| Crystal | Space group | Theory | Volume [Å³/atom] | lab value |
|---|---|---|---|---|
| Th$_2$Se$_5$ | Pbcn, No. 60 | r2SCAN | 24.7 | volume = 24.07 Å³/atom (diffraction) |